Computed values

formula; symmetry; measured; method; remark; formation energy per atom [eV atom⁻¹]
Hf4AsPTe4; C2/m; -; RPA@r²SCAN; -; -1.03
ZrAuAl; P6_3/mmc; -; BEEF-vdW; -; -0.54
RbAlS2; C2/c; -; r²SCAN-L; -; -1.48
Ac2AlInTe4; Pm; -; PBEsol; -; -1.04
TiHf2Ga; P4/mmm; -; PET-OMat-S (machine-learned potential); -; -0.25
Ag4TeSe5; I4/m; -; r²SCAN; -; -0.08
Sc2Co3Ga; R-3m; -; optB88-vdW; doubtful: it includes the strain energy of another functional's geometry; -0.46
BaMgGe; P4/nmm; -; MACE-MPA-0 (machine-learned potential); -; -0.54
Zn3Se2S; Cmc2_1; -; LDA; doubtful: it includes the strain energy of another functional's geometry; -0.73
Ba2CaAu; Amm2; -; r²SCAN; -; -0.36
TaRu2Pt; I-4m2; -; LDA; -; -0.39
TiIrPt2; P4/mmm; -; rMS-RPBEl; -; -0.87
MgCdSe2; Pmc2_1; -; LAK; doubtful: it includes the strain energy of another functional's geometry; -1.12
WRu3; I4/mmm; -; HSE06; -; 0.01
Zr2SiGeO8; I-4m2; -; HSE06; -; -2.96
SrCaAuAl; Amm2; -; PBEsol; -; -0.46
Ga2B2N2SbAs; Cm; -; r²SCAN; -; -0.11
HfNb2Mo3; Cmmm; -; HSE06; -; 0.03
Li3PS4; I-43m; -; PET-MAD-S 1.6+D3(BJ) (machine-learned potential); -; -1.11
PbHgSnS3; P3m1; -; vdW-DF-cx; doubtful: it includes the strain energy of another functional's geometry; -0.67
HgGaSSe; R3m; -; rVV10; -; -0.18
HfMoN2; Pmmn; -; PET-OMat-S (machine-learned potential); -; -1.03
Cd6PbTe7; R3m; -; vdW-DF-cx; doubtful: it includes the strain energy of another functional's geometry; -0.28
CaAg2Te2; P-3m1; -; SCAN; doubtful: it includes the strain energy of another functional's geometry; -0.76
MgHg4SSeTe3; Cm; -; PET-MAD-S 1.6+D3(BJ) (machine-learned potential); -; -0.44
AgAlSeTe; Cc; -; MACE-MPA-0 (machine-learned potential); -; -0.50
Cu3Sn; I4/mmm; Cu3Sn (ε): formation enthalpy = -33 kJ/mol, or -0.085 eV/atom (298 K); PBEsol; -; 0.02
MnP-type PtGe; Pnma; formation enthalpy = -91 kJ/mol (by direct synthesis calorimetry); rMS-RPBEl; -; -0.54
TaPd2Zn; P4/mmm; -; MACE-MPA-0 (machine-learned potential); -; -0.45
BiTaO4; Cm; -; RPA@r²SCAN; -; -2.29
Pb4S3Se; C2/m; -; HSE06; -; -0.58
CoInO4; P2_1/c; -; rMS-RPBEl; doubtful: it includes the strain energy of another functional's geometry; -0.77